K3Sc3SeS2Te3 in Cm, monoclinic / GGA-PBEsol / volume: 27 Å³/atom
Hf3Te in Pm-3m, cubic / MS0 / formation energy: -0.2 eV/atom
Ir2InGe in P4/mmm / MACE-MPA-0 (machine-learned potential) / bulk modulus: 215 GPa
B1 InP, [111] axis strained by -2.25%, remaining dimensions unchanged / GGA-PBEsol (remark: without LO-TO splitting) / highest zone-center phonon frequency: 187 cm-1; vs measured: unstrained InP (zincblende, F-43m): highest zone-centre phonon 308.2 cm⁻¹ (4.2 K, quoted from earlier work)
matlockite-type BaFI in P4/nmm / SCAN (remark: doubtful: it includes the strain energy of another functional's geometry) / formation energy: -3.3 eV/atom
CdSiF6 in Fm-3m, cubic / r2SCAN+D4 / lowest optical phonon at the zone centre (negative if imaginary): -67.36 cm⁻¹ / mean electronic relative permittivity: 1.904 / long-wavelength refractive index (mean over directions): 1.380 / birefringence (extraordinary less ordinary index): 0.000
YClBr2 in C2/m, monoclinic, biaxially strained by +0.75% in the (001) plane / r2SCAN+D3(BJ) / lowest optical phonon at the zone centre (negative if imaginary): 41.32 cm⁻¹
SrRuFeGe2 in F222, orthorhombic / BEEF-vdW / volume: 19 Å³/atom
HfPt4 in I4/m, tetragonal, with the lattice vectors of VPt4 / HSE06 / calculated band gap: 0.0 eV
Pt2Si in Fm-3m, cubic / GGA-PBEsol (remark: without LO-TO splitting) / highest zone-center phonon frequency: 338 cm-1
InSiP in R3m, rhombohedral / r²SCAN (remark: doubtful) / mean electron effective mass: 0.19 m_e
Sr2HfZrO6 in Cm, monoclinic / r2SCAN+D3(BJ)-ATM / volume: 15 Å³/atom
CdCN2 in I-42d, tetragonal, biaxially strained by -1.5% in the (100) plane / GGA-PBEsol / volume: 17 Å³/atom; vs measured: unstrained CdCN2 (R-3m): volume 13.10 Å³/atom (diffraction)
SrCaNBr in R-3m, rhombohedral, with the lattice vectors of SrCaNI / GGA-PBEsol / calculated band gap: 1.9 eV
ZrNi2Cu in I-4m2, tetragonal / r²SCAN / volume: 13 Å³/atom
Ta2W5 in R-3m, rhombohedral / EAM (force field) / shear modulus (Hill average): 127.1 GPa / Young's modulus (Hill average): 330.1 GPa / elastic constant C11: 449.4 GPa / elastic constant C12: 191.0 GPa / elastic constant C13: 181.2 GPa / elastic constant C33: 455.8 GPa
ScAuZnIn in F-43m, cubic / GGA-PBEsol / bulk modulus: 102 GPa
SrGeTe2 in R-3m, rhombohedral / LDA / volume: 30 Å³/atom
ZnHgSe2 in P3m1 / GGA-PBEsol / calculated band gap: 0.0 eV
c-BN, applied [110]–[001] shear of +1.5% / GFN1-xTB (tight binding) / lowest optical phonon at the zone centre (negative if imaginary): 990.1 cm⁻¹
MgCd4SSe4 in R3m / GGA-PBEsol / hole mass (harmonic mean over directions): 0.246 m_e
MgCN2 in R-3m, at 12 GPa / GLLB-SC (remark: doubtful: the differences between the cells may be largely numerical noise or rounding) / hole mass (harmonic mean over directions): 1.039 m_e
Sc6In2O in Fm-3m, cubic / PET-OMAD-S (machine-learned potential) / longitudinal speed of sound in a polycrystal: 5.341 km/s / transverse speed of sound in a polycrystal: 3.086 km/s / elastic Debye temperature: 379.3 K
Y2InCu3 in P4mm, tetragonal / PET-OMat-S (machine-learned potential) / shear modulus (Hill average): 30.66 GPa / Young's modulus (Hill average): 80.21 GPa / elastic constant C11: 96.20 GPa / elastic constant C12: 48.98 GPa / elastic constant C13: 57.78 GPa / elastic constant C33: 108.5 GPa
In2PAs in R-3m / PET-OMat-S (machine-learned potential) / bulk modulus: 48 GPa
ZrAgZn2 in Fm-3m, cubic / PET-OMat-S (machine-learned potential) / shear modulus (Hill average): 39.27 GPa / Young's modulus (Hill average): 104.4 GPa / elastic constant C11: 137.3 GPa / elastic constant C12: 84.12 GPa / elastic constant C44: 50.99 GPa / Poisson's ratio (Hill average): 0.329
niggliite (PtSn) / HISS / density of states within about 0.4 eV of the Fermi level: 0.298 states/eV per atom
CsMgAgS2 in Cmme, orthorhombic / SevenNet-0 (machine-learned potential) / volume: 29 Å³/atom
Ag2SnPbBr6 in Cm, monoclinic / GGA-PBEsol / transverse speed of sound in a polycrystal: 0.848 km/s / elastic Debye temperature: 87.41 K
YScN2 in Pmmn, orthorhombic, biaxially strained by +1.5% in the (001) plane / N12 / energy relative to the unstrained cell: 6.984 meV/atom / mean in-plane stress, positive in tension: 5.949 GPa
AgCu2GaO4 in I-42m, tetragonal / GGA-PBEsol / formation energy: -0.8 eV/atom
PdCuZn2 in Pmmn / r²SCAN / volume: 13 Å³/atom